When cubic Pb2ScTaO6 in Fm-3m is calculated with GGA-PBE (remark: doubtful), the mh* (harmonic average over directions) is 0.768 mₑ.
When Ge₂BiSbS₅ in Cm (ε_[001] = -0.5%, uniaxial) is calculated with GGA-PBEsol, the calculated E_gap is 0.15 eV.
When CsInBrF₂ in Imm2 is calculated with GGA-PBE, the calculated Eg^dir is 3.256 eV.
When TaPtSi₂ in Pmn2₁ is calculated with PET-MAD-S 1.6 (machine-learned potential), the volume per atom is 15.8 Å³ per atom.
We ran GGA-PBE on a sheet of ordered Hf₀.₇₅Ti₀.₂₅S₀.₂₅Se₁.₇₅ (both in-plane lattice constants changed by +1%) and found that its CBM depth below vacuum is 5.42 eV.
We ran GGA-PBE on manganese telluride in P6₃/mmc and found that its average band velocity magnitude at EF is 3.397 10⁵ m/s and its largest on-site spin moment is 3.667 μB. Experiment gives it an ordered moment of 4.35 μB (single crystal, for Mn, single-crystal neutron diffraction at 90 K).
We ran GGA-PBE on Ta2CS in Amm2 and found that its calculated E_gap is 0.00 eV.
When tungsten phosphide in P6̄m2 is calculated with r²SCAN, the volume per atom is 14.5 Å³ per atom. Experiment gives WP (Pnma) a volume of 14.39 Å³/atom (diffraction).